Simulation summary

strontium zirconium selenide(010) surface (Pnma), 7.9 Å thick; HISS; CBM depth below vacuum 3.7 eV
YNi2SiP (I4mm); HSEsol; calculated band gap 0.0 eV
alpha-lead dioxide(010) surface (Pbcn), 8.9 Å thick; HSE12s; calculated band gap 1.5 eV [measured: bulk PbO2 (β, P42/mnm): optical gap = 1.7 eV]
Sc2HfRh9 (P4/mmm), Lu substituting for Sc, 1 in 8; DFT (PBEsol); substitutional energy 0.4 eV
Mn3Co7Pt2 (Pm), Fe substituting for Co (site 2 of 4), 1 in 14; DFT (r2SCAN) (remark: doubtful: it includes the strain energy of another functional's geometry); substitutional energy 0.2 eV
TiPo (P63/mmc); hybrid DFT (HSE06); density of states within about 0.4 eV of the Fermi energy 0.628 states/eV per atom
Sn2Ge5 (P1), neutral Ge-on-Sn antisite (site 2 of 4), 28-atom cell, Sn-rich; DFT (PBEsol); defect formation enthalpy ΔH_f -0.1 eV
Sc3Ir2Co (P-3m1); MACE-MPA-0 (machine-learned potential); elastic stiffness constant C44 68.60 GPa; Poisson's ratio (Voigt–Reuss–Hill average) 0.302; speed of sound (longitudinal, polycrystalline) 4.990 km s⁻¹; isotropic aggregate V_S 2.657 km s⁻¹; Debye temperature from elastic constants 347.8 K
beta-InSe (P63/mmc); r2SCAN+rVV10; CBM effective mass 0.11 m_0 [measured: InSe (phase not stated): electron mass = 0.143 m_e]
Na3Sn2F6Cl (R-3c), Bi substituting for Sn, 1 in 4; DFT (PBEsol) (remark: doubtful: the k-mesh, or the interpolation on it, may be too coarse); net spin magnetisation per cell 0.500 Bohr magnetons; largest single-site spin moment (m_max) 0.056 Bohr magnetons
BaSr2AlO4F (I4/mcm), In_Sr, sublattice concentration 1/8; DFT (PBEsol); substitutional energy 5.0 eV
In5P2As3 (Cm), V_In^{×} (site 5 of 5), 30-site supercell, all Δμ = 0 relative to the elemental phases; DFT (PBEsol) (remark: doubtful); defect formation enthalpy ΔH_f 3.4 eV
Ba2Pd3Ga4Sn (C222), H_i^{×}, simulation box of 30 atoms; hybrid DFT (HSE06); density of states within about 0.4 eV of the Fermi energy 0.401 states/eV per atom
YAlN2 (Pna21), (100) surface, 11.9 Å film; optB88-vdW (remark: doubtful: it includes the strain energy of another functional's geometry); E_surf 1.7 J/m²
Cu2GeSTe2 (Cm), neutral Ge vacancy, 30-atom cell, from the pure elements; DFT (PBEsol); defect formation enthalpy ΔH_f 1.1 eV
strontium disulfide (C2/c); DFT (PBEsol); calculated band gap 1.2 eV [measured: SrS2 (C2/c): band gap = 2.47 eV (nanostructure, diffuse reflectance)]
Ga2GeO5 (C2/c); DFT (r2SCAN); ΔH_f -1.9 eV atom⁻¹
Ta5GaB2 (Fmmm), Ga_Ta^{×} (3-fold site), 32-site supercell, all Δμ = 0 relative to the elemental phases; r2SCAN+D3(BJ); defect formation enthalpy ΔH_f 2.5 eV
HfMnIrRh (F-43m); MACE-MPA-0 (machine-learned potential); B_0 207 GPa
TiTa(100) surface (P4/nmm), 14.7 Å thick; DFT (PBEsol); electron work function 3.6 eV
Pd2Ge (I4/mmm), (100) surface, 13.9 Å film; DFT (PBEsol); density of states within about 0.2 eV of the Fermi energy 0.421 states/eV per atom
columbite titanium dioxide; DFT (LDA); calculated largest gap near E_F 2.585 eV; calculated electronic gap between occupied and empty levels 2.585 eV [measured: TiO2 (Pbcn): band gap = 3.18 eV (powder, nanostructure, valence-loss EELS and UV-VIS diffuse reflectance)]
TiCo2Al3 (P4/mmm); DFT (PBEsol); ΔH_f -0.5 eV atom⁻¹
ZnAt2 (I-42d), At_Zn^{×}, 30-site supercell, μ_Zn at the Zn-rich limit; DFT (PBEsol); defect formation enthalpy ΔH_f 3.6 eV
VTeSe4 (C2/m); HSE06+D3(BJ) (remark: doubtful: it includes the strain energy of another functional's geometry); ΔH_f -0.4 eV atom⁻¹
mercury tetraborate (Pmn21); HISS; calculated electronic gap between occupied and empty levels 4.559 eV
BaBi2O4 (C2/m), sheet, 2 layers; HSE06+D3(BJ); CBM depth below vacuum 1.5 eV
Cs2MoCl4Br2 (I4/mmm), Ba_Cs, sublattice concentration 1/8; hybrid DFT (HSE06) (remark: doubtful: the run may have ended in a false, metastable or unconverged electronic or spin state); calculated largest gap near E_F 1.283 eV; calculated electronic gap between occupied and empty levels 1.283 eV; largest single-site spin moment (m_max) 1.933 Bohr magnetons
Zr3Ir (Pm-3n); hybrid DFT (HSE06); calculated band gap 0.0 eV [measured: Zr3Ir (I-42m): band gap = 0 eV (a metal, no gap)]
Ba4AsP(101) surface (P4/mmm), 13.2 Å thick; hybrid DFT (HSE06); density of states within about 0.2 eV of the Fermi energy 0.595 states/eV per atom
Ca3La4(101) surface (I4/mmm), 7.4 Å thick; hybrid DFT (HSE06); electron work function 2.8 eV
Hf2PdP2(11-20) surface (P63/mmc), 7.8 Å thick; hybrid DFT (HSE06); density of states within about 0.2 eV of the Fermi energy 0.277 states/eV per atom